Computed values

- W2Ta2As [P4mm]: r2SCAN, harmonic softest optical mode frequency at the Γ point (r2SCAN, negative for an unstable mode) 48 cm^-1, frequency of the top phonon branch at Γ at the r2SCAN level, ignoring LO-TO splitting 240 cm^-1, lowest phonon frequency at cell-doubling wave vectors from r2SCAN (negative values denote imaginary modes) 25 cm^-1, r²SCAN minimum phonon frequency (negative if imaginary, otherwise set to 0) 0 cm^-1, max. phonon freq. (r2SCAN) 274 cm^-1, r²SCAN mean phonon frequency 163 cm^-1
- Ni5Sr2KGe5 [P4/mmm]: r2SCAN+rVV10 elongation of the Wulff shape 1, Wulff shape flatness 6.75, Wulff area fraction of the main facet family 78 %, 5 nm particle formation energy -0.335 eV atom⁻¹
- TcBa4O6 [I4/mmm]: r2SCAN magnetic moment per atom 0.00 μB per atom
- NiSe6I2 [P-1], (111) surface: the study of adsorption in HSE06+D4 (starting from r2SCAN+rVV10's structures) adsorption energy E_ads of CO calculated using HSE06 with the D4 dispersion correction -0.16 eV
- beta-Mn-type Al2Mo3C(310) surface: r2SCAN specific surface energy 2.38 J/m²
- PtK2Sb2 [Cmcm]: a learned potential, on slabs that it relaxed and DFT didn't area-weighted surface energy of the Wulff shape (MLIP-relaxed slabs, no DFT relaxation) 0.35 J/m², surface area share of the dominant form in the equilibrium morphology (slabs relaxed by ML potential, not DFT) 44 %, Wulff shape flatness (MLIP-relaxed slabs, no DFT relaxation) 1.07, equilibrium morphology elongation (slabs optimised with an ML potential, not with DFT) 2.47, equilibrium morphology sphericity (slabs optimised by ML potential, not by DFT) 0.83
- Sn3CdAg7GdTe4Se8 [P1]: r2SCAN+rVV10 cell volume per atom 28.6 Å3/atom
- MgSc8In22TcS48 [R3], (0001) surface: r2SCAN specific surface energy 0.28 J/m²
- AlNiHf(101) surface [Imma], spin polarisation off: r2SCAN specific surface energy 2.02 J/m²
- α-Ni2SiO4: r2SCAN+U+rVV10 maximum atomic magnetic moment μ_max 1.72 μ_B, magnetisation μ_0M 0.00 T, FM stabilisation energy against the most favourable competing order -5 meV per magnetic atom [experimental value: ordered moment 2.03 μB (for Ni, 2 K, neutron powder diffraction)]
- Mo2TaHfC4 [Pnnm]: r2SCAN shear modulus G 196 GPa, elastic modulus 488 GPa
- AlW4Zr(001) surface [P4/nmm]: r2SCAN E_vac − E_F 3.37 eV
- Al3CuPd2 [P-3m1]: r2SCAN shear modulus G 60 GPa, elastic modulus 161 GPa
- YOI [P4/nmm]: an estimate of Ce³⁺'s light (PBEsol ΔSCF and a learned potential's force constants, scaled to measurement) estimated photon energy of 5d → 4f emission from trivalent cerium 3.10 eV
- Ru2Se3S [P21]: r2SCAN+rVV10 shear modulus G 110 GPa, elastic modulus 270 GPa
- Pt8K2P(131) surface [Amm2]: PBEsol specific surface energy 1.32 J/m²